Simulation summary

DFT-r2SCAN gives Pt3Sb2S2 in I213 a field gradient Vzz (Sb) of 15.5 ×10²¹ V/m², a field gradient's asymmetry (Sb) of 0.00, a quadrupole coupling size (Sb) of 203 MHz, a highest NQR line (Sb) of 61.0 MHz, a field gradient Vzz (S) of -3.29 ×10²¹ V/m² and a field gradient's asymmetry (S) of 0.00.

DFT-r2SCAN predicts that CeEuN2 in R-3m, #166 has a unscreened plasma energy of free electrons of 0.77 eV, a least unscreened plasma energy over polarisations of 0.59 eV, a lowest plasmon of 12.91 eV, a sunlight absorbed by an opaque piece of 69 %, a daylight through a 10 nm film of 47 % and a width of hyperbolic range of 0.00 eV.

DFT-r2SCAN predicts that Sc3Ni11Ge4 in P6_3/mmc, #194 has an energy of formation of -0.46 eV per atom.

r²SCAN+rVV10 shifted to the HSE06 gap predicts that Rb3YU2Se6 in C2/m has a refractive index at long wavelengths of 2.48, an electronic permittivity of 6.17, a refractive index at 589 nm of 2.17, a birefringence at long wavelengths of 0.464, a birefringence at 589 nm of 0.170 and an onset of direct absorption at 1 per μm of 1.27 eV.

r²SCAN+rVV10 gives KC4O3SF9 in P-1, #2 a volume of 12.4 Å³ per atom. Experiment gives KC4O3SF9 (P-1) a volume of 13.14 Å³/atom (173 K, diffraction).

r²SCAN shifted to the HSE06 gap gives KBiHgF6 in P-31c, #163 an onset of direct absorption at 1 per μm of 5.05 eV, a computed onset above band gap of 0.06 eV, an onset of direct absorption at 10 per μm of 5.06 eV, a direct absorption at 589 nm of 0.00 per μm and an efficiency of an ideal solar cell 0.5 μm thick by direct absorption of 0.0 %.

DFT-r2SCAN gives K6AgF12 in R-3 a field gradient Vzz (K) of 1.70 ×10²¹ V/m², a field gradient's asymmetry (K) of 0.60, a quadrupole coupling size (K) of 2.47 MHz, a highest NQR line (K) of 1.31 MHz, a field gradient Vzz (Ag) of 0.175 ×10²¹ V/m² and a field gradient's asymmetry (Ag) of 0.00.

r²SCAN + SOC gives Cu2CrS4 in P-42m, #111 a valence spin splitting of 0.00 meV and a conduction spin splitting of 0.00 meV.